Calculated properties

r2SCAN+rVV10 run on CsCd4Sb3 (R-3m) finished: volume = 33 Å³ per atom
DFT (r2SCAN) run on LiPO₃ (No. 20) finished: electronic permittivity by r2SCAN = 2.29
r2SCAN+rVV10 run on Fe₂BaTe₄ (No. 87) finished: largest atomic moment = 3.21 μB, magnetisation = 0.00 T
hybrid DFT (HSE06) run on AuCuBa₂As₂ (No. 164) finished: calculated band gap = 0.0 eV
DFT (r2SCAN) run on Li₂GeWO₆ (No. 34) finished: density = 6.03 g/cm³, cohesive energy = 5.39 eV/atom
hybrid DFT (HSE06) run on HfO₂ (No. 31) finished: volume = 11 Å³ per atom [measured: HfO2 (P21/c): volume 11.53 Å³/atom (diffraction)]
r2SCAN+rVV10 run on Rb₃Cs₃Se₂S₄ (No. 189) finished: energy of formation = -1.1 eV per atom
hybrid DFT (HSE06) run on HgK₂O₂ (No. 139) finished: calculated least direct gap = 3.75 eV, density = 4.74 g/cm³, energy above competing phases = -228 meV/atom
DFT (r2SCAN) run on Na2HgPb (P63/mmc) finished: net moment = 0.0 μB per atom
DD-r2SCANH with spin-orbit coupling run on tetrarooseveltite (BiAsO₄) finished: calculated band gap = 4.5 eV
DFT (r2SCAN) run on ScKRb₂F₆ (No. 146) finished: net moment = 0.0 μB per atom
r2SCAN+rVV10 run on CuCaGe₂O₆ (No. 15) finished: energy of formation = -2.0 eV per atom